DFT results

## intermetallic MoPt<sub>2</sub>Au (P4/mmm), with the lattice vectors of MoPt<sub>2</sub>Cu
HSE results
wavenumber of the lowest-lying optical phonon at the Brillouin zone centre (negative if imaginary): 102.9 cm^-1

## ordered Mg<sub>0.5</sub>Zn<sub>0.5</sub>GeO<sub>3</sub> (C2/c)
r2SCAN+D3(BJ) results
remark: doubtful
directional harmonic mean hole mass ⟨1/m<sub>h</sub>*⟩⁻¹: 2.438 m_0

## Ga<sub>2</sub>S<sub>2</sub>Se (Cc), -1% equibiaxial strain in (001)
GGA-PBEsol results
remark: without LO-TO splitting
highest Γ-point phonon frequency: 388 cm^-1

## ordered Cd<sub>0.25</sub>Zn<sub>0.75</sub>Se<sub>0.75</sub>Te<sub>0.25</sub> (P3m1)
PET-MAD-S 1.6 (machine-learned potential) results
G<sub>Hill</sub>: 22.85 GPa
Hill-averaged Young's modulus: 59.89 GPa
elastic stiffness c11: 83.13 GPa
elastic stiffness c12: 37.75 GPa
elastic stiffness c13: 32.59 GPa
elastic stiffness c33: 103.6 GPa

## ordered Mg<sub>0.5</sub>Hg<sub>0.5</sub>Se<sub>0.75</sub>Te<sub>0.25</sub> (R3m), +1% equibiaxial strain in (11-20)
GGA-PBEsol results
remark: without LO-TO splitting
highest Γ-point phonon frequency: 298 cm^-1

## SnHfSi2O8 (C2/m)
LDA results
electron effective mass: 0.44 m_0

## FeB-type lanthanum monosilicide
r²SCAN results
formation energy from the elements: -0.80 eV/atom
experiment: formation enthalpy -130 kJ/mol (298 K)

## MnBa<sub>2</sub>TeO<sub>6</sub> (Fm-3m)
r²SCAN results
remark: not the ground state
highest spin magnetic moment among all atomic sites: 4.356 Bohr magnetons
experiment: ordered moment 4.34 μB (for Mn, 2.1 K, neutron powder diffraction)

## intermetallic ScPt<sub>2</sub>Pb (Fm-3m)
r2SCAN+rVV10 results
DOS within ~0.2 eV of E<sub>F</sub>: 0.472 states/eV per atom
mean Fermi speed: 7.341 10⁵ m/s

## spinel V<sub>2</sub>CdO<sub>4</sub>
r²SCAN results
remark: not the ground state
highest spin magnetic moment among all atomic sites: 1.664 Bohr magnetons
experiment: V2CdO4 (I41/amd): ordered moment 1.19 μB (powder, for V)

## HfInSn (Cmcm)
GGA-PBEsol results
volume per atom: 21.7 Å³ per atom

## VTa<sub>2</sub>CN<sub>2</sub> (Cm)
r²SCAN results
volume per atom: 10.3 Å³ per atom

## LuSbBr<sub>6</sub> (C2)
PBEsol+D3(BJ) results
wavenumber of the lowest-lying optical phonon at the Brillouin zone centre (negative if imaginary): 36.40 cm^-1

## barium aluminum selenide Ba<sub>2</sub>Al<sub>2</sub>Se<sub>5</sub> (P-3m1)
HSE06+D3 results
volume per atom: 30.1 Å³ per atom

## ZrInGa2 (I-4m2, No. 119)
MACE-MPA-0 (machine-learned potential) results
G<sub>Hill</sub>: 55.75 GPa
Hill-averaged Young's modulus: 139.2 GPa
elastic stiffness c11: 160.0 GPa
elastic stiffness c12: 101.2 GPa
elastic stiffness c13: 41.20 GPa
elastic stiffness c33: 154.7 GPa

## calcium copper antimonide CaCuSb (P6<sub>3</sub>/mmc)
HSE results
formation energy from the elements: -0.81 eV/atom

## MoSiB<sub>4</sub> (Immm)
GGA-PBEsol results
volume per atom: 8.6 Å³ per atom

## beryllium zinc telluride BeZnTe<sub>2</sub> (I-42d)
GGA-PBEsol results
directional harmonic mean hole mass ⟨1/m<sub>h</sub>*⟩⁻¹: 0.255 m_0
G<sub>Hill</sub>: 31.45 GPa
Hill-averaged Young's modulus: 79.28 GPa
elastic stiffness c11: 84.91 GPa
elastic stiffness c12: 41.04 GPa
elastic stiffness c13: 40.61 GPa

## calcium gallium bismuth oxide CaGa<sub>2</sub>Bi<sub>2</sub>O<sub>7</sub> (R32)
PBEsol+D3(BJ) results
electron effective mass: 0.91 m_0

## intermetallic ZrSc<sub>3</sub>Fe<sub>2</sub>Pd<sub>2</sub> (I4mm)
PET-OMat-S (machine-learned potential) results
formation energy from the elements: -0.52 eV/atom

## Al2Ga2SbAs3 (Pmm2)
HSE results
calculated E<sub>g</sub> (direct): 1.340 eV

## ordered Sc<sub>1.5</sub>In<sub>0.5</sub>YN<sub>3</sub> (Pmmm)
HSE results
volume per atom: 12.7 Å³ per atom

## Ga2Al2N3P (P3m1)
HSE12s results
calculated energy band gap: 0.00 eV

## ordered Mg<sub>0.4</sub>Cd<sub>0.4</sub>Hg<sub>0.2</sub>Te (R3m), -3.6% equibiaxial strain in (0001)
HSE results
out-of-plane strain normal to (0001): 2.929 %

## hexagonal diamond silicon (P6<sub>3</sub>/mmc), -1.5% equibiaxial strain in (10-10)
B3LYP results
calculated energy band gap: 1.40 eV
experiment: unstrained Si (4-layer polytype, P63/mmc): band gap 1.2 eV (optical transmission)

## magnesium mercury telluride MgHg<sub>2</sub>Te<sub>3</sub> (I-4m2)
SOGGA results
G<sub>Hill</sub>: 12.75 GPa
Hill-averaged Young's modulus: 34.65 GPa
elastic stiffness c11: 63.83 GPa
elastic stiffness c12: 24.94 GPa
elastic stiffness c13: 35.48 GPa

## Ag2B2SSe3 (C2)
r²SCAN results
orientationally averaged electronic relative permittivity ε<sub>r</sub>,∞: 7.920
mean long-wavelength refractive index: 2.814

## intermetallic Cd<sub>3</sub>Pt<sub>4</sub>Li (I4/mmm), with the lattice vectors of Cd<sub>3</sub>Pt<sub>4</sub>In
GGA-PBEsol results
calculated energy band gap: 0.00 eV

## strontium gold antimonide Sr<sub>2</sub>AuSb (P4/mmm)
vdW-DF3-opt2 results
wavenumber of the lowest-lying optical phonon at the Brillouin zone centre (negative if imaginary): 30.41 cm^-1

## intermetallic CsK<sub>2</sub>Bi (Fm-3m)
r²SCAN results
bulk modulus: 13 GPa

## Cd5SSe2Te2 (R3m)
PET-OMat-S (machine-learned potential) results
volume per atom: 25.1 Å³ per atom

## L12 Co<sub>3</sub>Ti, -1.2% equibiaxial strain in (110)
r²SCAN results
remark: doubtful
volume per atom: 11.4 Å³ per atom
experiment: unstrained Co3Ti (Pm-3m): volume 11.80 Å³/atom (diffraction)